- zinc-blende AlP (F-43m), (110) surface, 5.8 Å film: PBE0@PBE IP 6.42 eV
- wurtzite gallium arsenide (P63mc), neutral gallium vacancy, 36-atom simulation cell, As-rich chemical potentials: PBE+D3 (remark: doubtful: it includes the strain energy of another functional's geometry) energy of formation 2.26 eV
- B2 HfRu (Pm-3m), (110) surface, 9.1 Å film: PW91+SOC electronic DOS in a window of about ±0.2 eV centered on the Fermi energy 0.615 states/eV per atom
- barium chloride (BaCl2) (Pnma), neutral barium vacancy, cell size N_atoms = 24: DFT-PBEsol average nearest-neighbor outward relaxation at the defect site -0.036 Å, maximum displacement of a host atom from its unrelaxed position 2.137 Å
- MoGeSi (001) (Cmcm), film thickness 4.6 Å: DFT-PBE electronic DOS in a window of about ±0.2 eV centered on the Fermi energy 0.771 states/eV per atom
- C49 titanium disilicide (100), film thickness 7.0 Å: DFT-PBEsol electronic DOS in a window of about ±0.2 eV centered on the Fermi energy 0.590 states/eV per atom
- yttrium tantalate (YTaO4) (P21), (001) surface plane, film thickness 5.3 Å: DFT-PBEsol average distance from each atom to its closest neighbor 2.022 Å, distance between the top and bottom atomic planes of the slab 4.327 Å, minimum interatomic distance 1.958 Å
- In2GaAs2Sb (010) (Imm2), film thickness 6.4 Å: DFT-r2SCAN IP 4.69 eV
- In3NPAs (P3m1): DFT-r2SCAN electronic DOS in a window of about ±0.4 eV centered on the Fermi energy 0.084 states/eV per atom
- orthorhombic tridymite (silica) (C2221), neutral silicon vacancy, 36-atom simulation cell, O-rich chemical potentials: r²SCAN+rVV10 (remark: doubtful: it includes the strain energy of another functional's geometry) energy of formation 7.98 eV
- ordered KBr0.5Cl0.5 (P4/mmm): DFT-PBEsol unit cell dimension a 4.532 Å, unit-cell edge length c 6.409 Å
- WRuO4 (Cmmm): DFT-PBE electronic DOS in a window of about ±0.2 eV centered on the Fermi energy 0.466 states/eV per atom, VRH shear modulus G 109.5 GPa, polycrystalline Young's modulus (Hill) 286.4 GPa
- lanthanum diantimonide (LaSb2) (Cmce), (110) surface plane, film thickness 6.6 Å: WC work function 3.63 eV
- SnSi2CGe2 (P1), Bi substituting for Sn (next to 2 C and 2 Ge), 1 in 6: DFT-r2SCAN electronic DOS in a window of about ±0.4 eV centered on the Fermi energy 0.112 states/eV per atom
- Nb5Te4 (I4/m), neutral interstitial hydrogen atom, cell size N_atoms = 27: r²SCAN+rVV10 electronic DOS in a window of about ±0.4 eV centered on the Fermi energy 0.561 states/eV per atom
- PtCu4 (10-11) (R-3m), film thickness 4.5 Å: MEAM (force field) γ_surf 1.41 J/m²
- wurtzite InN (P63mc), (11-20) surface, 8.8 Å film: DFT-HSE06 calculated minimum direct band gap 1.260 eV [measured: bulk InN (P63mc): band gap = 0.7 eV (photoluminescence)]
- L12 Fe3Ni: DFT-r2SCAN electronic DOS in a window of about ±0.4 eV centered on the Fermi energy 0.913 states/eV per atom, spin polarization near the Fermi level -72.31 %, largest local magnetic moment (spin contribution) 2.882 μ_B
- aluminum nitride (AlN), substitutional cadmium impurity at the aluminum site, 1 out of 18: DFT-PBE calculated widest gap in the density of states around EF 3.552 eV, calculated E_gap (HOMO-LUMO) 0.000 eV [measured: undoped AlN (wurtzite, P63mc): band gap = 6.2 eV (300 K, direct)]
- ordered Sc0.5In0.5N (C2/m): DFT (LDA) bulk modulus B0 209 GPa
- Al2GeSiO7 (Cm), F substituting for O (site 5 of 5), 14.3% F: mBJ (remark: doubtful: differences from other cells or methods may come from unequal k-meshes, smearings or other settings) largest local magnetic moment (spin contribution) 0.496 μ_B
- zirconium germanate (ZrGeO4) (Cmmm), (100) surface plane, film thickness 13.1 Å: MACE-MPA-0 (machine-learned potential) γ_surf 0.66 J/m²
- antimony trisulfide (Sb2S3) (R-3m), two-dimensional crystal, 2-layer-thick film: MACE-MPA-0+D3(BJ) (machine-learned potential) cleavage energy Ecl 0.32 J/m²
- indium oxide (In2O3) (C2/m), (100) surface plane, film thickness 17.4 Å: DFT-r2SCAN IP 6.53 eV [measured: In2O3 (Ia-3): ionisation energy = 8.15 eV]
- SnSi5N8 (Pm), neutral Si vacancy (site 4 of 5), 28-atom cell, from the pure elements: DFT-PBEsol (remark: doubtful: the cell isn't fully relaxed) energy of formation 10.10 eV
- MgPbCSe (11-20) (R3m), film thickness 3.9 Å: DFT-PBEsol average distance from each atom to its closest neighbor 2.222 Å, distance between the top and bottom atomic planes of the slab 2.177 Å, minimum interatomic distance 2.059 Å
- MgSnN2 (R3m), (11-20) surface, 5.1 Å film: DFT (LDA) electron affinity (EA) 5.05 eV
- Ni2AuAlSb2 (R3m): MACE-MPA-0 (machine-learned potential) atomic volume 18.3 Å3/atom
- CoPt3Ge2Si2 (Pm), neutral platinum on the cobalt site, 32-atom simulation cell, with respect to the elemental phases: SevenNet-l3i5 (machine-learned potential) energy of formation -0.37 eV
- ilmenite-type magnesium metastannate (11-20) (R-3), film thickness 5.3 Å: r²SCAN+D3(BJ)-ATM IP 7.11 eV
- HfZrGeSiO8 (I-4): DFT-PBEsol effective mass of electrons 1.44 m₀
- Na4IrO4 (001) (I4/m), film thickness 4.8 Å: PET-OMat-S (machine-learned potential) γ_surf 0.44 J/m²